Simulation summary

We ran PBEsol on Hf2Ti2CN (space group Pm, No. 6) and found that its electrical resistivity at 300 K is 26.3 micro-ohm cm.
When Ir2PdSi2 (space group P4/mbm, No. 127) (lattice fixed to that of Co2PdSi2) is calculated with PBEsol, the electrical resistivity at 300 K is 9.9 micro-ohm cm.
When Sr2RhAl (space group R3m, No. 160) is calculated with PBEsol, the electrical resistivity at 300 K is 25.0 micro-ohm cm.
When Ba2SrAg (space group P4/mmm, No. 123) is calculated with r2SCAN, the electrical resistivity at 300 K is 40.6 micro-ohm cm.
When IrPt3 (space group Pm-3m, No. 221) (lattice fixed to that of IrRh3) is calculated with r2SCAN, the electrical resistivity at 300 K is 6.0 micro-ohm cm.
We ran PBEsol on NbIrAgPt (space group Pmmm, No. 47) (lattice fixed to that of NbIrRhPt) and found that its electrical resistivity at 300 K is 31.9 micro-ohm cm.
When L12 TaIr3 is calculated with PBEsol, the electrical resistivity at 300 K is 7.9 micro-ohm cm.
We ran r2SCAN on SrMg2Y (space group Fm-3m, No. 225) and found that its electrical resistivity at 300 K is 29.1 micro-ohm cm.
We ran r2SCAN on MoP2 (space group Cmc21, No. 36) (remark: doubtful) and found that its electrical resistivity at 300 K is 39.7 micro-ohm cm. Measurements on it find a resistivity of 25.78 μΩ cm (orthorhombic Cmc21, single crystal, 300 K, four-probe resistivity).
We ran r2SCAN on Sc3GaAl3Ge2 (space group P-62m, No. 189) and found that its electrical resistivity at 300 K is 49.3 micro-ohm cm.
We ran PBEsol on Zr3NiPdCuAl3 (space group P-6, No. 174) and found that its electrical resistivity at 300 K is 66.3 micro-ohm cm.
We ran PBEsol on Ca2AuZn3 (space group R-3m) and found that its electrical resistivity at 300 K is 14.1 micro-ohm cm.
When Cu3Au-type Ni3Sn is calculated with r2SCAN (remark: doubtful), the electrical resistivity at 300 K is 36.2 micro-ohm cm. When Ni3Sn (P63/mmc) is measured, the resistivity is 6.5 μΩ cm (single crystal, 300 K, resistivity with current along c).
We ran r2SCAN on Zr6CuIn (space group Pm-3, No. 200) and found that its electrical resistivity at 300 K is 57.7 micro-ohm cm.
When Ti2NbAlC2 (space group P3m1) is calculated with PBEsol, the electrical resistivity at 300 K is 32.5 micro-ohm cm.
When VNiSi (space group Imma, No. 74) (lattice fixed to that of NbNiSi) is calculated with PBEsol, the electrical resistivity at 300 K is 63.0 micro-ohm cm.
When Ti5Cu (space group P4/mmm) is calculated with r2SCAN, the electrical resistivity at 300 K is 71.6 micro-ohm cm.
We ran r2SCAN on Ba2ZnCu (space group P4/mmm, No. 123) and found that its electrical resistivity at 300 K is 60.9 micro-ohm cm.
When BaNbRhAs2 (space group I-4m2, No. 119) is calculated with r2SCAN (remark: doubtful), the electrical resistivity at 300 K is 163.1 micro-ohm cm.
We ran PBEsol on Mg2Y2Au2AgZn (space group P-4m2) (on the lattice of Mg2Sc2Au2AgZn) and found that its electrical resistivity at 300 K is 23.0 micro-ohm cm.
When CaPd2Sb (space group R-3m, No. 166) (lattice fixed to that of SrPd2Sb) is calculated with r2SCAN, the electrical resistivity at 300 K is 34.9 micro-ohm cm.
We ran PBEsol on MgCaScIn (space group F-43m, No. 216) and found that its electrical resistivity at 300 K is 24.0 micro-ohm cm.
We ran r2SCAN on TiNi2Cu (space group I-4m2, No. 119) and found that its electrical resistivity at 300 K is 9.8 micro-ohm cm.
We ran r2SCAN on YRh2NiB (space group P4/mmm, No. 123) (remark: doubtful) and found that its electrical resistivity at 300 K is 12.4 micro-ohm cm.